Calculated properties

Cu2AlBSe4 (I-4, no. 82) by an optimally tuned hybrid (PBE-based, with a spin-orbit correction) → excess of the minimum direct energy gap over E_g as predicted by the optimally tuned hybrid 0.00 eV
CuMg2InSe4 (I-42m, no. 121) by r2SCAN+rVV10 → calculated bandgap energy 1.12 eV
Zn4In2O7 (P63/mmc, no. 194) by TASK → calculated min. direct gap minus E_g (TASK mGGA) 0.00 eV
(131) PaZrCo surface (Fddd, no. 70), no spin by r²SCAN → surface energy 1.81 J/m2
TiO2-II (Pbcn, no. 60) by HSE → calculated bandgap energy 4.20 eV; vs experimental value: TiO2 (Pbcn): band gap = 3.18 eV (powder, nanostructure, valence-loss EELS and UV-VIS diffuse reflectance)
Ho3CrO6 (R-3, no. 148) by r2SCAN+rVV10 (remark: 4f levels left out) → calculated bandgap energy 2.97 eV
Bi2Sn3Te6 (R-3m), scheme: MBD-FI, parts: layers by HSE06+TS (on r2SCAN+rVV10's structures) → exfoliation energy from HSE06 with the Tkatchenko–Scheffler correction 15.7 meV/Å²
Mn2VO5 (Pnma, no. 62) by HSE → calculated bandgap energy 1.15 eV
MgHgSe2 (Pmn21) by DD-r2SCANH with spin-orbit coupling → calculated bandgap energy 1.60 eV
AgAl5Te8 (P-42m, no. 111) by r²SCAN → ε_∞ (r2SCAN) 7.33
WPd72Si23 (P1, no. 1) by GGA-PBEsol → net magnetic moment μ 0.00 μB/atom
Ti3W2MoB4 (Amm2, no. 38) by r²SCAN (remark: −1.47 eV on another face) → r²SCAN adsorption energy of H -1.26 eV
Zr2SbN2 (P63/mmc, no. 194) by r²SCAN → heat of formation -1.46 eV per atom
Ba2CuZn (P63/mmc) by r²SCAN → density ρ 4.41 g/cc, signed distance to the hull of all other phases (positive above) 6 meV/atom, cohesive energy 2.48 eV per atom, electronic density of states at the Fermi level N(E_F) 0.92 per eV per atom
(11-20) Ca4PdO6 surface (R-3c, no. 167) by r²SCAN → surface energy 1.00 J/m2
Ta2Ge (Pnma, no. 62) by r²SCAN → elongation of the Wulff polyhedron 1.03, flatness of the equilibrium crystal habit 1, percentage area of the main crystallographic form in the equilibrium habit 38.6 %, weighted surface energy γ̄ (Wulff shape) 2.20 J/m2, formation energy of a 5 nm nanoparticle -0.087 eV per atom, Wadell sphericity of the Wulff polyhedron 0.94